1. AlP [P42/mnm, no. 136]: WC computed smallest direct gap 1.759 eV; vs expt.: AlP (cubic, F-43m): smallest direct gap = 3.6 eV (4.2 K, at Γ point)
2. Ag8Cu, (100) film, about 9 Å thick ({731} on the underlying cubic axes), with Zn for the outermost Ag: PBEsol near-Fermi-level density of states (DOS, window half-width ≈ 0.2 eV) 0.282 states/eV per atom
3. ScAgSe2 [R3m, no. 160], Se_i^{0}, cell size N_atoms = 28: r2SCAN maximum atomic displacement in the host lattice 2.193 Å
4. Pb2CdSeTe2 [P-3m1, no. 164], Sb_Te, 1 of 8 replaced: r2SCAN computed maximum gap around the Fermi energy 0.328 eV, computed energy of the lowest unoccupied state relative to the highest occupied state 0.000 eV
5. Ti4CrCN4 [R3m]: MS0 near-Fermi-level density of states (DOS, window half-width ≈ 0.4 eV) 0.308 states/eV per atom, spin polarization near EF -5.63 %, highest spin moment of any atom 2.624 Bohr magnetons
6. Au2Cu3 [Immm, no. 71], (110) face, film 8.6 angstroms in thickness: SG4 computed E_gap 0.00 eV
7. Ti2Cr2C3 [C2/m], (001) surface, 9.6 Å film: PBEsol specific surface energy 2.54 J m⁻²
8. Fe7Co2 [P-3m1, no. 164], (10-10) face, film 13.7 angstroms in thickness: HSE06 (remark: doubtful: it includes the strain energy of another functional's geometry) specific surface energy 2.38 J m⁻²
9. half-Heusler HfIrAs [F-43m, no. 216]: optB88-vdW V/N 19.4 Å³ per atom
10. CaCO3-IIIb [P-1, no. 2]: r2SCAN lattice parameter a 6.212 Å, lattice parameter b 6.416 Å, unit-cell parameter c 6.429 Å
11. Sr4AgPtPd6Al8 [I-42m, no. 121]: WC (remark: doubtful: it includes the strain energy of another functional's geometry) E_form -0.73 eV per atom
12. alpha′-Ag3In, Ge_Ag, 1 of 24 replaced: r2SCAN mean dopant-site bond length (CN = 12) 2.976 Å, change in cell volume per atom 0.560 %
13. ordered Cs0.4Li0.6I [C2/m, no. 12]: HSE06 lattice parameter a 16.84 Å, lattice parameter b 4.735 Å, unit-cell parameter c 11.05 Å, β (conventional cell) 115.2 °; vs expt.: a = 16.668, b = 4.721, c = 10.987 Å (on the paper's own axes)
14. Zr2Pd2InSb [I-42d, no. 122], Cu_Pd, 1 of 8 replaced: r2SCAN+rVV10 (remark: doubtful: it includes the strain energy of another functional's geometry) substitution energy E_sub 1.68 eV
15. RuRh2Co [R-3m, no. 166], (11-20) face, film 7.9 angstroms in thickness: PBEsol near-Fermi-level density of states (DOS, window half-width ≈ 0.2 eV) 1.409 states/eV per atom, spin polarization near EF -13.01 %, highest spin moment of any atom 1.884 Bohr magnetons
16. Pd4Au5 [I4/mmm, no. 139], (100) face, film 12.8 angstroms in thickness: HSE03 computed E_gap 0.00 eV